Simulation summary

1. Ag9InBi2 (space group P-6m2): PBE calculated band gap 0.00 eV
2. LaLuO3 (space group R-3c), at 8 GPa: HSE06@PBE calculated smallest direct gap 6.384 eV [lab value: LaLuO3 (perovskite, Pnma) at ambient pressure: optical gap 5.6 eV]
3. W2AlN3 (space group Immm), at 12 GPa: PET-MAD-S 1.6 (machine-learned potential) volume 9.1 Å³ per atom
4. BaSrTi2O6 (space group P4mm): PW91 calculated smallest direct gap 2.242 eV [lab value: BaSrTi2O6 (alloy, Pm-3m): smallest direct gap 3.96 eV (film, optical transmittance)]